Formula; Space group; System; measured; Method; Remark; Highest Γ-point phonon frequency [cm-1]
B2 CoAl; Pm-3m; +2.25% uniaxial strain along [001]; -; PBEsol; without LO-TO splitting; 337
WS₂; P6₃/mmc, no. 194; (0001) in-plane biaxial strain of -1.2%; WS2 (P63/mmc): highest zone-centre phonon = 438 cm⁻¹ (at 300 K, by infrared reflectance, on a pressed pellet); PBE+D3(BJ); without LO-TO splitting; 445